DFT results

PBE predicts that TiMo2N3 (P63/mmc) has a calculated density of 7.80 g/cm^3, an atomization energy per atom of 6.38 eV per atom and a N(EF) of 0.43 per eV per atom.

r2SCAN linear response, Monte Carlo gives tetragonal KCoS2 (I-42d) a Néel temperature from linear-response theory of 280 K.

Experiment gives CuBr (F-43m) a formation enthalpy of -105.6 kJ/mol (powder, 298.15 K, HBr solution calorimetry). r2SCAN+D4 predicts that copper(I) bromide-IV has a ΔHf of -0.30 eV per atom.

r2SCAN predicts that cubic CoRh2Zn (Fm-3m) has a maximum local magnetic moment of 2.44 μ_B, a magnetic polarization J of 0.85 T, a magnitude of the spin polarisation of the Fermi-level density of states of 81 % and an energy by which FM order is favored over the best competing order of 66 meV per magnetic atom.

r2SCAN predicts that Zr2Ta2Os7Ga3 (R-3m) has a calculated density of 15.96 g/cm^3, an atomization energy per atom of 7.01 eV per atom and a N(EF) of 0.33 per eV per atom.

PBE predicts that tetragonal Na7LiTe (P4/nmm) has a volume of 34.0 Å3/atom.

HSE06 gives hexagonal Ba2Ag2BiSb (P-6m2) a magnetic moment per atom of 0.00 μB per atom.

Experiment gives ZnSiP2 (I-42d) a smallest direct gap of 2.96 eV (chalcopyrite, 298 K, at Gamma) and a density of 3.393 g/cm³ (chalcopyrite, single crystal, 298 K, X-ray density). HSE06 gives chalcopyrite ZnSiP2 (I-42d) a theoretical smallest valence-to-conduction band separation at the same k-point of 2.00 eV and a calculated density of 3.38 g/cm^3.